{"compound": "PuMgNi4 intermetallic", "space_group": "F-43m, No. 216", "method": "DFT (r2SCAN)", "volume [Å³ per atom]": 14.0}
{"compound": "CsRbScF5", "space_group": "Pmmm", "method": "DFT (r2SCAN)", "volume [Å³ per atom]": 21.6}
{"compound": "LiIn2AsSe2", "space_group": "I-4m2, No. 119", "method": "r²SCAN+rVV10", "volume [Å³ per atom]": 26.6}
{"compound": "MgCdS2", "space_group": "I-42d", "method": "r²SCANh", "volume [Å³ per atom]": 23.9}
{"compound": "radium titanium rhenium oxide Ra2TiReO6", "space_group": "P4mm, No. 99", "method": "r²SCAN+U", "volume [Å³ per atom]": 13.5}
{"compound": "enargite Cu3AsS4", "measured": "volume 18.27 Å³/atom (diffraction)", "method": "DFT (r2SCAN)", "volume [Å³ per atom]": 18.1}
{"compound": "CsOH", "space_group": "Cmc21", "method": "r²SCAN+rVV10", "volume [Å³ per atom]": 17.8}
{"compound": "iron titanium iodide FeTiI4", "space_group": "P-3m1, No. 164", "method": "r²SCAN+U+rVV10", "volume [Å³ per atom]": 33.3}
{"compound": "sodium perchlorate (NaClO4)", "space_group": "I41/a, No. 88", "measured": "NaClO4 (Cmcm): volume 13.58 Å³/atom (diffraction)", "method": "PBE0", "volume [Å³ per atom]": 13.3}
{"compound": "CsAgSiCl6", "space_group": "P21, No. 4", "method": "r²SCAN+rVV10", "volume [Å³ per atom]": 28.0}
{"compound": "Sc3Pd3GeAs2", "space_group": "P-62m, No. 189", "method": "DFT (r2SCAN)", "volume [Å³ per atom]": 17.1}
{"compound": "GdYB4C4", "space_group": "I422, No. 97", "method": "DFT (r2SCAN)", "volume [Å³ per atom]": 10.4}
{"compound": "TmTaIr6 intermetallic", "space_group": "P4/mmm, No. 123", "method": "DFT (r2SCAN)", "volume [Å³ per atom]": 15.4}
{"compound": "CsMnFe2F9", "space_group": "Cmmm", "method": "DFT (r2SCAN)", "volume [Å³ per atom]": 14.9}
{"compound": "Ba2AsBr", "space_group": "R-3m, No. 166", "method": "r²SCAN+rVV10", "volume [Å³ per atom]": 38.0}
{"compound": "Sc2ON", "space_group": "I41/amd, No. 141", "method": "DFT (r2SCAN)", "volume [Å³ per atom]": 11.2}
{"compound": "H3B7O9", "space_group": "R3", "method": "DFT (PBE)", "volume [Å³ per atom]": 27.0}
{"compound": "TlSbSeS", "space_group": "Pm", "method": "r²SCAN+rVV10", "volume [Å³ per atom]": 28.0}
{"compound": "potassium manganese fluoride K4Mn3F11", "space_group": "Pm, No. 6", "method": "r²SCAN+U", "volume [Å³ per atom]": 15.9}
{"compound": "copper platinum chloride Cu2PtCl6", "space_group": "R-3, No. 148", "method": "r²SCAN+rVV10", "volume [Å³ per atom]": 20.9}
{"compound": "sodium zinc arsenide Na2ZnAs", "space_group": "Cmcm, No. 63", "method": "DFT (PBE)", "volume [Å³ per atom]": 22.9}
{"compound": "Bi4GeTe7", "space_group": "P-3m1, No. 164", "method": "r²SCAN+D4", "volume [Å³ per atom]": 33.9}
{"compound": "orthorhombic antiperovskite Ca3PN", "measured": "Ca3PN (Pm-3m): volume 21.16 Å³/atom (diffraction)", "method": "r²SCANh", "volume [Å³ per atom]": 20.9}
{"compound": "rubidium yttrium selenide Rb2Y8Se9", "space_group": "R-3m, No. 166", "method": "DFT (r2SCAN)", "volume [Å³ per atom]": 27.5}